{"formula": "trigonal ordered InTe0.25Se0.25S0.5", "sg": "P3m1", "case": "Br replacing S (site 2 of 2), 1 out of 8", "xc": "PBE+D3(BJ)", "remark": "doubtful", "net μ_spin per cell [μ_B]": 0.112, "max. atomic spin moment ms [μ_B]": 0.007}
{"formula": "(111)-oriented cubic GeMn3 surface", "sg": "Pm-3m", "case": "6.2 Å thick film", "xc": "GGA-PBE", "work function [eV]": 4.55}
{"formula": "Li6CuAl", "sg": "P-6m2", "case": "Ag substituting for Li (site 1 of 2), 8.33% Ag", "xc": "r²SCAN", "average DOS within approximately ±0.4 eV of the Fermi level [states/eV per atom]": 0.341}
{"formula": "(110)-oriented tetragonal GaNi2Zn surface", "sg": "P4/mmm", "case": "4.0 Å thick film", "xc": "GGA-PBEsol", "average DOS within approximately ±0.2 eV of the Fermi level [states/eV per atom]": 0.685}
{"formula": "monoclinic ordered Cu2ZnHf0.5Ti0.5Se4", "sg": "C2", "xc": "GGA-PBE", "E_form [eV per atom]": -0.64}
{"formula": "(110)-oriented tetragonal ordered Hf0.5Zr0.5O2 surface", "sg": "I41/a", "case": "3.6 Å thick film", "xc": "GGA-PBE", "E_vac − E_CBM [eV]": 2.25}
{"formula": "(100)-oriented orthorhombic NiSiTi surface", "case": "6.1 Å thick film", "xc": "LDA", "work function [eV]": 4.69}
{"formula": "Y2AlN3", "sg": "R3", "case": "neutral N vacancy (next to 1 Al and 3 Y), 24-atom cell", "xc": "rSCAN", "net μ_spin per cell [μ_B]": 1, "max. atomic spin moment ms [μ_B]": 0.169}
{"formula": "monoclinic Ni3Sn4", "sg": "C2/m", "xc": "MACE-MPA-0 (machine-learned potential)", "E_form [eV per atom]": -0.24, "experimental value": "formation enthalpy -168 kJ/mol (298 K)"}
{"formula": "CuRh2Se4", "sg": "I41/amd", "case": "As substituting for Se, 1 in 16", "xc": "GGA-PBEsol", "average DOS within approximately ±0.4 eV of the Fermi level [states/eV per atom]": 0.374}
{"formula": "alpha-alane (AlH3)", "case": "(11-20) surface, 9.0 Å thick film", "xc": "PBEsol+D3(BJ)", "remark": "doubtful: it includes the strain energy of another functional's geometry", "surface formation energy [J/m²]": 0.87}
{"formula": "zinc-blende CdTe", "sg": "F-43m", "case": "(110) surface, 11.7 Å film", "xc": "RPBE+D3", "remark": "doubtful: it includes the strain energy of another functional's geometry", "surface formation energy [J/m²]": 0.36}
{"formula": "rhombohedral LaAlO3", "sg": "R-3c", "case": "(11-20) surface, 10.7 Å film", "xc": "r2SCAN+D4", "ionization energy [eV]": 6.45}
{"formula": "orthorhombic ordered Ga0.8Al0.2Sb", "sg": "Imm2", "xc": "GGA-PBE", "V/N [Å³ per atom]": 29.9}
{"formula": "(10-10)-oriented trigonal CdMg2O3 surface", "sg": "P-3m1", "case": "10.6 Å thick film", "xc": "HSEsol", "computed lowest direct band-gap energy E_dir [eV]": 0.462}
{"formula": "(0001)-oriented dhcp Al surface", "sg": "P63/mmc", "case": "6.9 Å thick film", "xc": "GGA-PBE", "remark": "doubtful", "average DOS within approximately ±0.2 eV of the Fermi level [states/eV per atom]": 0.291}
{"formula": "ordered SnPtS2Te1.5Se0.5", "case": "2D sheet", "xc": "LAK", "remark": "doubtful", "E_vac − E_CBM [eV]": 4.62}
{"formula": "orthorhombic ordered In0.75Al0.25P", "sg": "Pmm2", "case": "neutral P vacancy (next to 4 In), relative to the pure elements, supercell of 32 atoms", "xc": "GGA-PBE", "ΔEf [eV]": 2.45}
{"formula": "BaCu2As2", "sg": "I4/mmm", "case": "(101) surface, 11.8 Å film", "xc": "GGA-PBEsol", "work function [eV]": 4.47}
{"formula": "hexagonal NbSe2", "sg": "P63/mmc", "xc": "LDA", "remark": "doubtful", "average DOS within approximately ±0.4 eV of the Fermi level [states/eV per atom]": 0.706}
{"formula": "Ga2NAs", "sg": "C2/m", "case": "(110) surface, 6.8 Å film", "xc": "GGA-PBEsol", "average DOS within approximately ±0.2 eV of the Fermi level [states/eV per atom]": 0.464}
{"formula": "Hf2ZrTiSi4", "sg": "Pm", "case": "under +4.5% of biaxial strain in the (001) plane (on the ordered crystal's own axes)", "xc": "SCAN", "average DOS within approximately ±0.4 eV of the Fermi level [states/eV per atom]": 0.301}
{"formula": "orthorhombic BrCl5Cs6", "sg": "Cmmm", "case": "Se replacing Cl (site 2 of 3), 20% Se substitution", "xc": "PBEsol+D3(BJ)", "remark": "doubtful: the moment doesn't fit the electron count, so bands are partly filled on this k-mesh", "net μ_spin per cell [μ_B]": 0.667, "max. atomic spin moment ms [μ_B]": 0.547}
{"formula": "orthorhombic Fe2Ni3", "sg": "Immm", "xc": "EAM (force field)", "remark": "without LO-TO splitting", "highest phonon wavenumber at q = 0 (without LO–TO splitting) [1/cm]": 289}
{"formula": "(110)-oriented AlSb surface", "case": "19.8 Å thick film", "xc": "r²SCAN", "remark": "doubtful: it includes the strain energy of another functional's geometry", "surface formation energy [J/m²]": 0.65}
{"formula": "tetragonal ordered Hf0.5Zr0.5GeO4", "sg": "I-4", "xc": "GGA-PBE", "unit-cell parameter a [Å]": 4.912, "lattice parameter c [Å]": 10.65}
{"formula": "(11-20)-oriented trigonal Al3AsP2 surface", "sg": "P3m1", "case": "5.9 Å thick film", "xc": "HSE06", "ionization energy [eV]": 5.96}
{"formula": "3R-MoSSe", "case": "2D sheet, number of layers: 1", "xc": "WC", "computed bandgap energy [eV]": 1.49, "experimental value": "MoSSe (P3m1): optical gap 1.68 eV (film, 1 layer, photoluminescence)"}
{"formula": "(100)-oriented tetragonal CaGe2Pd2 surface", "sg": "I4/mmm", "case": "6.5 Å thick film", "xc": "optB88-vdW", "work function [eV]": 4.19}
{"formula": "Ga5Sb2P2As", "sg": "Pm", "xc": "GGA-PBE", "remark": "doubtful: it includes the strain energy of another functional's geometry", "ΔH_mix relative to Ga5P4As (R3m) and Ga5Sb4As (R3m) [meV atom⁻¹]": 48.27}
{"formula": "orthorhombic Bi2NaSb2Sc", "sg": "Amm2", "case": "Pb replacing Bi (8-fold site), 10% Pb substitution", "xc": "r²SCAN", "average DOS within approximately ±0.4 eV of the Fermi level [states/eV per atom]": 0.314}
{"formula": "(110)-oriented tetragonal Al3Cu surface", "sg": "P4/mmm", "case": "7.9 Å thick film", "xc": "GGA-PBE", "remark": "doubtful: it includes the strain energy of another functional's geometry", "surface formation energy [J/m²]": 1.10}